Simulation summary

When VAl₂FeO₆ [R3] is calculated with HSE06 hybrid DFT, the volume is 9.3 Å³/atom.
We ran r2SCAN meta-GGA on the (301) face of Pd₈Ti [I4/mmm] and found that its work function is 4.95 eV.
We ran r2SCAN meta-GGA on ditantalum boride (Ta₂B) [I4/mcm] and found that its volume is 13.6 Å³/atom. Experimentally, it has a volume of 13.56 Å³/atom (diffraction).
We ran r2SCAN meta-GGA on Hf₄Si₅Se [Cmcm] and found that its volume is 17.1 Å³/atom.
We ran r²SCAN+rVV10 on Ga₂MgSb₂Te [Imm2] and found that its volume is 30.3 Å³/atom.
When Bi₂CaO₆ [P3̄1m] is calculated with r²SCAN+rVV10, the formation energy is -1.54 eV/atom.
When Rh₄Zr₈B₁₉ [P3̄m1] is calculated with r2SCAN meta-GGA, the bulk modulus is 240 GPa.
When ZrTe₃O₈ [Ia3̄] is calculated with HSE06 hybrid DFT, the formation energy is -1.63 eV/atom.
We ran r2SCAN meta-GGA on ZrY₃N₄ [Pm3̄m] and found that its density is 6.20 g/cm³, its energy above competing phases is 41 meV/atom, its cohesive energy is 6.58 eV/atom and its states at Fermi level is 0.14 per eV per atom.
We ran the study of adsorption in HSE06+D4 (starting from r²SCAN's structures) on the (0001) face of NiGeTeO₆ [P312] (slab: large) and found that its adsorption energy of OH by HSE06+D4 is 1.50 eV.
When Cu₂Ce₁₅O₃₂ [I4/mmm] is calculated with r²SCAN+U, the density is 7.03 g/cm³ and the energy above competing phases is 28 meV/atom.
When the (310) face of Sn₄Tc₂₄Ta [I4̄3m] is calculated with r2SCAN meta-GGA, the work function is 4.38 eV.